DFT results

Formula & Symmetry & Case & Theory & Remark & Result & measured \\
\hline
NbSi & Pnma & - & DFT (PBEsol) & - & heat of formation -0.63 eV/atom & - \\
monoclinic Nb$_2$AsP & Pc & +1.8% shear strain between [100] and [010] & DFT (PBEsol) & - & lowest zone-centre optic mode frequency (negative when imaginary) 138.2 1/cm & - \\
Au2AgCu & Cmmm & - & DFT (PBEsol) & - & heat of formation -0.01 eV/atom & - \\
cubic NbO & Pm-3m & at 7.5 GPa & HSE03 & - & calculated E$_{gap}$ 0.00 eV & NbO (Pm-3m) at ambient pressure: band gap = 0 eV (a metal, no gap) \\
tetragonal Zr$_2$Ge & I4/mcm & - & DFT (PBEsol) & - & elastic stiffness coefficient c$_{33}$ 243.5 GPa; elastic stiffness coefficient c$_{44}$ 110.2 GPa; Voigt-Reuss-Hill Poisson ratio ν$_{VRH}$ 0.218; polycrystalline longitudinal sound velocity 5.862 km s⁻¹; transverse elastic wave velocity in the polycrystal 3.520 km s⁻¹; Debye temperature from elastic wave velocities 431.2 K & - \\
ZnFeSb & P4/nmm & - & r2SCAN meta-GGA & doubtful: a missing or small moment may come from starting with too little spin, or none & crystal density 8.265 g/cm^3; mean distance to the closest neighbouring atom 2.557 angstrom; length of lattice vector a 4.116 angstrom; cell length c 5.763 angstrom; average nearest-neighbor distance at the 9-coordinate Zn site 2.728 angstrom & - \\
rhombohedral YFClI & R3m & - & rVV10 & - & conduction-band effective mass 0.85 m_e & - \\
cubic CsK$_2$P & Fm-3m & - & DFT-LDA & without LO-TO splitting & top zone-centre optical mode 135 1/cm & - \\
orthorhombic SbF$_3$ & Ama2 & at 0.5 GPa & PET-OMAD-S+D3(BJ) (machine-learned potential) & - & volume per atom 14.8 Å3/atom & SbF3 (Ama2) at ambient pressure: volume = 16.76 Å³/atom (diffraction) \\
hexagonal FeGeN$_2$ & P6$_3$/mmc & - & DFT (PBEsol) & - & density of electronic states g(E) within roughly 0.2 eV on either side of the Fermi level 0.415 states/eV per atom; spin polarization near the Fermi level -13.22 %; Voigt–Reuss–Hill shear modulus 114.8 GPa; Hill Young's modulus E$_H$ 290.5 GPa; elastic stiffness coefficient c$_{11}$ 303.9 GPa; elastic stiffness coefficient c$_{12}$ 118.4 GPa & - \\
orthorhombic ScPO$_4$ & Cmmm & - & DFT (PBEsol) & - & lowest zone-centre optic mode frequency (negative when imaginary) 126.0 1/cm & - \\
rhombohedral InGaSSe & R3m & -3% biaxial strain in the (0001) plane, other dimensions held & HSEsol & - & calculated E$_{gap}$ 1.83 eV & - \\
Mg2Al5In & C222 & - & HSE12 & - & density of electronic states g(E) within roughly 0.4 eV on either side of the Fermi level 0.319 states/eV per atom; Γ-point frequency of the computational cell's topmost phonon branch 287.6 1/cm; excess enthalpy over a mechanical mixture of I4/mmm MgIn$_3$ and I4/mmm MgAl$_3$ 37.23 meV atom⁻¹ & - \\
orthorhombic TiSSe & Pnma & - & DFT (PBEsol) & - & heat of formation -1.15 eV/atom & - \\
monoclinic SnGeSSe & Cm & - & HSE06 hybrid DFT & - & calculated E$_{gap}$ 0.53 eV & - \\
cubic CuAg$_3$ & Pm-3m & - & r2SCAN meta-GGA & - & electron-phonon coupling constant λ 0.170; electron mean free path λ (300 K) 35.69 nm & - \\
monoclinic Sn & P2$_1$/m & - & DFT (PBEsol) & - & calculated E$_{gap}$ 0.00 eV & Sn (α, Fd-3m): band gap = 0.0 eV (0 K) \\
tetragonal LaCo$_2$NiC & P4/mmm & - & r2SCAN meta-GGA & - & volume per atom 12.8 Å3/atom & - \\
PtPd6Cu & Fm-3m & - & GAM & - & heat of formation -0.05 eV/atom & - \\
orthorhombic RuGa$_2$ & Fddd & - & DFT (PBEsol) & - & heat of formation -0.44 eV/atom & formation enthalpy = -123 kJ/mol, or -0.4249 eV/atom (powder, high-temperature direct synthesis calorimetry) \\
monoclinic HgZn$_3$SSe$_3$ & Cm & - & DFT (PBEsol) & - & heat of formation -0.57 eV/atom & - \\
tetragonal PtO & - & - & PET-OMAD-S (machine-learned potential) & - & Voigt–Reuss–Hill shear modulus 39.00 GPa; Hill Young's modulus E$_H$ 109.9 GPa; elastic stiffness coefficient c$_{11}$ 247.5 GPa; elastic stiffness coefficient c$_{12}$ 135.2 GPa; elastic stiffness coefficient c$_{13}$ 199.5 GPa; elastic stiffness coefficient c$_{33}$ 346.9 GPa & - \\
trigonal LuAlWO$_6$ & P312 & - & r2SCAN meta-GGA & - & conduction-band effective mass 1.20 m_e & - \\
orthorhombic CuP & Cmcm & on the lattice of RuP & mBEEF & doubtful & mean Fermi speed 6.953 10⁵ m/s & - \\
rhombohedral ZnSiN$_2$ & R3m & -0.5% biaxial strain in the (10-10) plane & r2SCAN+D3(BJ) & - & volume per atom 10.3 Å3/atom & - \\
rhombohedral FrIrF$_6$ & R-3 & - & DFT (PBEsol) & - & calculated E$_{gap}$ 0.00 eV & - \\
solid hydrogen peroxide (HO) & - & +2.4% biaxial strain in the (110) plane, other dimensions held & PET-OMat-S+D3(BJ) (machine-learned potential) & - & lowest zone-centre optic mode frequency (negative when imaginary) 79.86 1/cm & - \\
WGe2 & I4/mmm & - & SevenNet-l3i5 (machine-learned potential) & without LO-TO splitting & top zone-centre optical mode 262 1/cm & - \\
tetragonal Mg$_5$PdZn & P4/mmm & - & DFT (PBEsol) & - & bulk elastic modulus 52 GPa & - \\
monoclinic Sc$_6$Bi$_2$SbS$_3$ & C2/m & - & AM05 & - & volume per atom 21.1 Å3/atom & - \\
KLiMgS2 & I-4m2 & - & TM & - & calculated lowest direct bandgap 3.626 eV & - \\
rhombohedral SiGe & R-3m & +3% biaxial strain in the (11-20) plane & GFN1-xTB (tight binding) & - & total energy per atom referenced to zero strain 18.76 meV atom⁻¹; avg. in-plane stress (+ = tension) 4.147 GPa & - \\